Ca5MgTe4S2 (#12) by SevenNet-l3i5 (machine-learned potential) → elastic Debye temperature 258.9 K
La3GeN (P4/mbm), (100) surface, 10.5 Å film by PET-OMat-S (machine-learned potential) → surface energy 0.55 J/m2
Ni8ZnSi2 (#71), (001) face, 15.8 Å slab by DFT-HSE06 → work function 4.99 eV
Zn2SnSe4 (I-42m), neutral Sn vacancy, 35-atom cell, from the pure elements by vdW-DF3-opt1 (remark: doubtful: it includes the strain energy of another functional's geometry) → defect formation energy 2.67 eV
RbNbCl6 (#166), Se-on-Cl substitution (Se(Cl)), 1-in-24 replacement by DFT-HSE06 (remark: doubtful: it includes the strain energy of another functional's geometry) → substitution energy 2.41 eV
YAu3 (Pmmn), Cu substituting for Au (site 1 of 2), 1 in 24 by DFT-PBEsol → density of states within about 0.4 eV of the Fermi level 0.359 states/eV per atom
HfZrAsP (P-6m2), Cl substituting for P, 1 in 8 by DFT-r2SCAN → density of states within about 0.4 eV of the Fermi level 0.311 states/eV per atom
MgV2O6 (#12), Sc-on-vanadium substitution (Sc(V)), 1-in-6 replacement by PBEsol+SOC (remark: doubtful: the run may have ended in a false, metastable or unconverged electronic or spin state) → net spin moment of the cell 0.353 μB, largest spin moment on one atom 0.327 μB
Hf3Zr2Ge3 (P63/mcm), In substituting for Ge, 1 in 12 by rev-vdW-DF2 (remark: doubtful: it includes the strain energy of another functional's geometry) → substitution energy 1.64 eV
TiCo (Pnma), neutral Ti vacancy, 32-atom cell by BEEF-vdW → density of states within about 0.4 eV of the Fermi level 0.930 states/eV per atom
Ti2InN MAX phase, Ru-on-Ti substitution (Ru(Ti)), 1-in-16 replacement by optB88-vdW → density of states within about 0.4 eV of the Fermi level 0.563 states/eV per atom
Ba3Sr2CaO6 (C2) by rigid-ion Morse (force field) → transverse speed of sound in a polycrystal 2.563 km/s, elastic Debye temperature 323.0 K
anti-K2NiF4-type K4OBr2, neutral H at an interstitial site (H(i)), 35-atom cell, μ_i = μ_i(pure element) by DFT-PBEsol → defect formation energy -0.10 eV
SrLaNiO4 (#107) by DFT-r2SCAN → density of states within about 0.2 eV of the Fermi level 0.126 states/eV per atom, spin polarisation near the Fermi level 99.67 %, largest spin moment on one atom 1.013 μB
MnAu8Cu2 (#12) by DFT-PBEsol → energy of formation -0.03 eV/atom
HgZn2SeTe2 (#156), neutral antisite Hg on the Zn sublattice (Hg(Zn)) (site 4 of 4), 36-atom cell, μ_i = μ_i(pure element) by DFT-PBEsol → defect formation energy 0.63 eV
Ca2MoO5 (#107) by r2SCAN+rVV10 → median energy of the optical transitions 7.746 eV
WMo2Al8 (#12) by BLYP → density of states within about 0.4 eV of the Fermi level 0.191 states/eV per atom
Li2BF5 (#141), neutral B vacancy (V(B)), 32-atom cell, μ_i = μ_i(pure element) by DFT (LDA) (remark: doubtful: it includes the strain energy of another functional's geometry) → defect formation energy 14.44 eV
chalcopyrite CuInTe2, W-on-In substitution (W(In)), with 25% tungsten by DFT-r2SCAN → net spin moment of the cell 1.083 μB, largest spin moment on one atom 0.822 μB
In2CrTeO8 (#65) by MACE-MPA-0 (machine-learned potential) → shear modulus (Hill average) 65.37 GPa, Young's modulus (Hill average) 171.3 GPa, Poisson's ratio (Hill average) 0.310, longitudinal speed of sound in a polycrystal 6.259 km/s, transverse speed of sound in a polycrystal 3.281 km/s, elastic Debye temperature 474.1 K
Sc4Y4As4BiSb3 (#160) by DFT-HSE06 → calculated band gap 0.00 eV
beta-MoNi4, (101) face, 8.9 Å slab by r2SCAN+SOC → calculated band gap 0.00 eV; vs experimental value: bulk MoNi4 (I4/m): band gap = 0 eV (metallic, no gap)
BaAu12 (#12), neutral He at an interstitial site (He(i)), 26-atom simulation cell by DFT-PBEsol → largest shift of a host atom 0.828 Å